In experiments on unstrained CoTiSb (half-Heusler, F-43m), the highest zone-centre phonon is 264 cm⁻¹ (300 K, Raman spectroscopy).
Task: estimate the PBEsol result for half-Heusler CoTiSb (+2.4% biaxial strain in the (001) plane) (remark: without LO-TO splitting).
Answer: highest zone-center phonon 263 cm⁻¹

Q: What does SevenNet-l3i5 (machine-learned potential) give for Sn2GeSi [P-4m2] (remark: without LO-TO splitting)?
A: The highest zone-center phonon is 315 cm⁻¹.

Task: estimate the PET-OMAD-S (machine-learned potential) result for hcp Ru [P63/mmc] (at 6 GPa) (remark: without LO-TO splitting).
Answer: highest zone-center phonon 266 cm⁻¹

Q: What does PBEsol give for orthorhombic AlInN2 [Pmc21, #26] (remark: without LO-TO splitting)?
A: The highest zone-center phonon is 708 cm⁻¹.